formula	space group	case	functional	E_vac − E_VBM (G0W0, lowest-energy surface) [eV]	EA (G0W0) [eV]	lab value
(010)-oriented SiNI surface	Pca21	-	band alignment in G0W0 (on r2SCAN's bands)	6.66	1.97	-
α-ZrNCl	Pmmn	(001) surface	band alignment in G0W0 (on r2SCAN's bands)	7.49	4.31	-
MgSnI4	P2/c	(100) surface	band alignment in G0W0 (on r2SCAN's bands)	6.76	3.17	-
(010)-oriented MgTeO4 surface	Pnc2	-	band alignment in G0W0 (on r2SCAN's bands)	10.15	5.99	-
(001)-oriented ThNI surface	P4/nmm	-	band alignment in G0W0 (on r2SCAN's bands)	6.76	2.42	-
Al3BC3	P63/mmc	(10-10) surface	G0W0 from r2SCAN, with the vacuum from r2SCAN	5.71	2.63	-
(110)-oriented HfP2S6 surface	Fdd2	-	band alignment in G0W0 (on r2SCAN's bands)	7.21	3.53	-
(0001)-oriented InZnIO6 surface	P312	-	band alignment in G0W0 (on r2SCAN's bands)	9.81	6.99	-
(0001)-oriented TlAs4O6I surface	P6/mmm	-	band alignment in G0W0 (on r2SCAN's bands)	7.26	2.75	-
(10-11)-oriented V2BaO6 surface	P-31m	-	band alignment in G0W0 (on r2SCAN's bands)	7.62	4.75	-
(100)-oriented GaInZnS4 surface	I-4	-	band alignment in G0W0 (on r2SCAN's bands)	8.17	4.77	-
(20-1)-oriented Bi2Pb2O2S3 surface	C2/m	-	band alignment in G0W0 (on r2SCAN's bands)	5.85	4.19	-
(112)-oriented TiMgBi2O6 surface	I4mm	-	band alignment in G0W0 (on r2SCAN's bands)	6.61	3.92	-
(100)-oriented GaAsO4 surface	P-421m	-	band alignment in G0W0 (on r2SCAN's bands)	9.69	6.34	-
TlAlI4	P21/m	(10-1) surface	band alignment in G0W0 (on r2SCAN's bands)	7.70	2.98	-
(100)-oriented ZrP2S6 surface	P42/m	-	band alignment in G0W0 (on r2SCAN's bands)	7.10	4.24	-
(100)-oriented PdS6Cl2 surface	P21/c	-	band alignment in G0W0 (on r2SCAN's bands)	7.78	4.48	-
(001)-oriented α-ZrNBr surface	-	-	band alignment in G0W0 (on r2SCAN's bands)	7.45	4.31	-
(100)-oriented AlInZnSe4 surface	I-4	-	band alignment in G0W0 (on r2SCAN's bands)	7.71	4.73	-
(112)-oriented β-CrHgO4 surface	-	-	band alignment in G0W0 (on r2SCAN's bands)	7.52	4.61	-
(10-10)-oriented SnB2O3F2 surface	P31m	-	band alignment in G0W0 (on r2SCAN's bands)	8.26	1.00	-
(001)-oriented MoNbO5Cl surface	P21/m	-	band alignment in G0W0 (on r2SCAN's bands)	9.67	6.03	-
ZnTeO4	P21/c	(011) surface	band alignment in G0W0 (on r2SCAN's bands)	9.04	6.19	-
(10-10)-oriented wurtzite ZnO surface	P63mc	-	band alignment in G0W0 (on r2SCAN's bands)	7.53	4.63	ionisation energy = 7.82 eV ((10-10) face), electron affinity = 4.6 eV (single crystal, (10-10) face, sputtered and annealed, extrapolated to time zero after annealing, ARUPS)